Simulation summary

Cs2LiInCl6 (Fm-3m, #225), with the lattice vectors of Cs2LiFeCl6
functional: PBEsol
computed smallest direct gap: 2.966 eV

MoW3Se7Te (P3m1, #156)
functional: LDA
computed smallest direct gap: 1.153 eV

C4H5N3O5 (P-1)
functional: HSE06+D3
computed smallest direct gap: 3.800 eV

C12H8AuN5O3 (C2), +0.75% biaxial strain in the (001) plane
functional: r²SCANh
computed smallest direct gap: 2.236 eV

K2Ba2SbBi (P4mm, #99)
functional: PBEsol
computed smallest direct gap: 0.621 eV

NbSeBr2 (C2, #5)
functional: DD-r²SCANH
computed smallest direct gap: 1.947 eV

ordered Ga0.2Al0.8N (I-4, #82), [110] axis strained uniaxially by +1%
functional: HSE06
computed smallest direct gap: 4.917 eV

InC4O2F2 (P-1)
functional: HSEsol
computed smallest direct gap: 2.116 eV

Sb6SeTe8 (P3m1, #156)
functional: CAM-B3LYP
computed smallest direct gap: 2.229 eV

C9H7As3 (P-1, #2), at 2 GPa
functional: HSE06+D3(BJ)
computed smallest direct gap: 1.059 eV

Ba3SrTa2O9 (P63/m), at 6 GPa
functional: HSE06
computed smallest direct gap: 5.807 eV

Sn3P4 (P-43m, #215), -0.8% isotropic strain within the (111) plane
functional: DD-RSH-CAM
computed smallest direct gap: 1.390 eV
median energy of the optical transitions: 4.133 eV

mercury difluoride (HgF2) (P4_2/mnm, #136)
functional: HSE06
computed smallest direct gap: 2.077 eV
hole mass (harmonic mean over directions): 1.473 m_e

RbSbSeTe (R3m, #160), with the lattice vectors of KSbSeTe
functional: HSE06
computed smallest direct gap: 1.894 eV

MgCd5ZnTe7 (R3m, #160), [11-20] axis strained uniaxially by +2%
functional: HSE06
computed smallest direct gap: 1.575 eV

AlGa2N3 (Cmc2_1, #36), [001] axis strained uniaxially by -3%
functional: HSE06@PBE
computed smallest direct gap: 4.030 eV
experiment: AlGa2N3 (alloy, P63mc): band gap = 4.09 eV (film, photoluminescence peak)

Pb3Cd2Se5 (R-3m, #166), uniaxial ε_[11-20] = +2%, ε⊥ = 0
functional: BLYP
computed smallest direct gap: 0.690 eV

Tl2TaSBr5 (I4mm, #107)
functional: EV93
computed smallest direct gap: 1.986 eV

PbIn2Te4 (I422)
functional: DSH
computed smallest direct gap: 1.238 eV

C2H6N10O2 (P-1), at 3 GPa
functional: evGW0@r²SCAN
computed smallest direct gap: 5.888 eV

GeCO4 (I-4)
functional: SCAN0
computed smallest direct gap: 8.545 eV

scheelite-type barium molybdate(VI), -1.5% isotropic strain within the (001) plane
functional: B3PW91
computed smallest direct gap: 6.048 eV
experiment: unstrained BaMoO4 (scheelite, I41/a): optical gap = 4.47 eV (powder, ball-milled 30 min at 850 rpm, crystallite size 27 nm, UV-Vis absorption)

BNH2 (P43212)
functional: HISS
computed smallest direct gap: 7.314 eV
hole mass (harmonic mean over directions): 4.755 m_e

C3I6 (P-1), on the lattice of C3Br6
functional: SOGGA
remark: doubtful: the gap is so narrow that the bands may be crossed or inverted
computed smallest direct gap: 0.464 eV

Sr2Cu2ZrSe5 (C2/m, #12)
functional: GW (G0W0 from r²SCAN)
remark: doubtful
computed smallest direct gap: 0.738 eV

cubic spinel trigermanium tetranitride, -2.4% isotropic strain within the (110) plane
functional: r²SCAN50
computed smallest direct gap: 6.342 eV
median energy of the optical transitions: 12.98 eV

ordered Mg0.5Zn0.5Se (P3m1, #156), [0001] axis strained uniaxially by +3%
functional: HSE06@PBE
computed smallest direct gap: 2.512 eV

Ba2Sc2O5 (P4/mmm, #123), at 9 GPa
functional: r²SCAN
remark: doubtful: two programs disagree under PBEsol
computed smallest direct gap: 1.980 eV

In3Ga4AlP8 (Pm, #6)
functional: mBJ
computed smallest direct gap: 1.781 eV

Fr2AsOF5 (I4mm), -0.8% uniaxial strain along [110]
functional: PBEsol
computed smallest direct gap: 3.167 eV

C6H18SSi2 (C2/c, #15), at 6 GPa
functional: EV93
computed smallest direct gap: 5.645 eV

K2Li4SbAs (Pmm2), +2.25% biaxial strain in the (001) plane, other dimensions held
functional: r²SCAN
computed smallest direct gap: 1.155 eV